Simulation summary

Calculations on rhombohedral SnThSrRaO6 (space group R3) with r²SCAN+rVV10 yield a density ρ of 7.94 g/cm^3 and a cohesive energy of 6.13 eV per atom.
Calculations on tetragonal HgTl2GeSe4 (space group I-42m) with r²SCAN yield an ε_inf of 9.19.
With r²SCAN+rVV10, we obtain for GaZrS3 (space group P3m1) a density ρ of 3.79 g/cm^3, a ΔE vs. competing phases of 6 meV/atom and a cohesive energy of 5.03 eV per atom.
Calculations on hexagonal PrBr (space group P6_3/mmc) with r²SCAN+rVV10 (remark: 4f moments left out) yield a magnetic moment per atom of 0.00 μB per atom.
With r²SCAN, we obtain for rhombohedral TbK2RbCl6 (space group R3) a density ρ of 2.67 g/cm^3 and a ΔE vs. competing phases of 20 meV/atom.
With PBEsol, we obtain for tetragonal Be2Pd2Sc (space group I4/mmm) a density ρ of 6.62 g/cm^3 and a D(EF) of 0.40 per eV per atom.
With PBE, we obtain for cubic Fe4ScY (space group F-43m) a largest atomic magnetic moment of 1.83 μ_B, a μ0M of 0.75 T, a magnitude of the spin polarization at the Fermi level of 27 % and a lowest energy among non-FM spin configurations, referenced to FM of 93 meV per magnetic atom.
Calculations on hexagonal Sn3ZnZr5 (space group P6_3/mcm) with a learned potential, quasi-harmonic to first order, on a structure that the potential relaxed and DFT didn't yield an αc (300 K, MLIP) of 12.3 ppm/K.
With r²SCAN's bands fitted to HSE06's (with spin-orbit coupling), we obtain for Li6BeO4 (space group P42/nmc) (temperature: 300, bands: hse06, carriers: holes, doping: 19) an Eg used (HSE06+SOC) of 7.14 eV.
With r²SCAN, we obtain for rhombohedral TiAlO3 (space group R32) (NM calculation) a formation energy from the elements of -3.15 eV per atom.
With r²SCAN, we obtain for orthorhombic Zn3Rh2Y (space group Pma2) a frequency of the lowest-lying optical mode of 29 cm^-1, a maximum zone-center phonon frequency without the nonanalytic correction of 280 cm^-1 and a frequency of Y vibrating in phase with its periodic images of 106 cm^-1.
With r²SCAN+rVV10, we obtain for AgBiPo2 (space group R-3m) a magnetic moment per atom of 0.00 μB per atom.
With rev-vdW-DF2, we obtain for trigonal BeBr2 (space group P3m1) a density ρ of 3.91 g/cm^3. In the lab, BeBr2 (Ibam) shows a density of 3460 kg/m³ (293 K).
Calculations on tetragonal LaKF4 (space group P4/mmm) with DD-r²SCANH with spin-orbit coupling yield an energy by which the lowest direct gap exceeds the band gap with the DD-r2SCANH functional of 0.24 eV.
Calculations on orthorhombic NiErSi2 (space group Cmcm) with r²SCAN+rVV10 (remark: 4f moments left out) yield a magnetic moment per atom of 0.00 μB per atom.
With r²SCAN+rVV10, we obtain for tetragonal ScTeCl (space group P4_2/mmc) a formation energy from the elements of -1.87 eV per atom.
Calculations on tetragonal RhRbP (space group P4/nmm) with r²SCAN+rVV10 yield a magnetic moment per atom of 0.00 μB per atom.
Calculations on cubic Sn3Sc (space group Pm-3m) with r²SCAN yield a V/N of 24.3 A^3/atom.
Calculations on trigonal Er2NdO3Br3 (space group P-3m1) with r²SCAN yield a V/N of 21.9 A^3/atom.
With HSE06, we obtain for tetragonal W2LaNaO8 (space group I-4) a calculated Eg^dir of 5.77 eV. In the lab, W2LaNaO8 (I41/a) shows an optical gap of 4.07 eV (powder, UV absorption spectroscopy).
With r²SCAN+D4, we obtain for tetragonal As4S4 (space group I-42m) a formation energy from the elements of -0.14 eV per atom. As measured, AsS (β, realgar) has a formation enthalpy of -31 kJ/mol (298.15 K).
Calculations on tetragonal CuCaTeF (space group P4/nmm) with r²SCAN+rVV10 yield a formation energy from the elements of -2.07 eV per atom.
Calculations on cubic YOF (space group F-43m) with HSE06 yield a formation energy from the elements of -4.00 eV per atom. In the lab, YOF (R-3m) shows a formation enthalpy of -1235 kJ/mol (powder, 298 K, oxide melt drop solution calorimetry).
With r²SCAN, we obtain for CuAlTe2 (space group I-42d) an ε_inf of 8.59.
With rev-vdW-DF2, we obtain for rhombohedral Hg3S3O4 (space group R3m) a formation energy from the elements of -0.62 eV per atom.
With r²SCAN, we obtain for tetragonal GaBe2LiS4 (space group I-4) a density ρ of 2.77 g/cm^3, a ΔE vs. competing phases of 35 meV/atom and a cohesive energy of 4.15 eV per atom.
With r²SCAN+rVV10, we obtain for cubic AlLiK2F6 a density ρ of 3.21 g/cm^3, a ΔE vs. competing phases of -40 meV/atom and a cohesive energy of 4.79 eV per atom. As measured, AlLiK2F6 (high-temperature form, P3m1) has a density of 2.998 g/cm³ (single crystal, X-ray density, X-ray diffraction).
With r²SCAN, of the electrons alone, at long wavelengths, we obtain for trigonal WKRbO4 (space group P3m1) an optical index n of 1.587 and a birefringence δ of 0.021.
With r²SCAN+rVV10, we obtain for NaSbP2Se6 (space group P21/c) a density ρ of 4.48 g/cm^3, a ΔE vs. competing phases of -24 meV/atom and a cohesive energy of 3.13 eV per atom.
With r²SCAN, we obtain for Rh2PdH2 (space group I4/mmm) a formation energy from the elements of 0.05 eV per atom.
Calculations on orthorhombic AlLiF4 (space group Cccm) with PBE0 yield a V/N of 12.0 A^3/atom.
With r²SCAN, we obtain for hexagonal Cu2YLi2Si2 (space group P6_3/mmc) a formation energy from the elements of -0.46 eV per atom.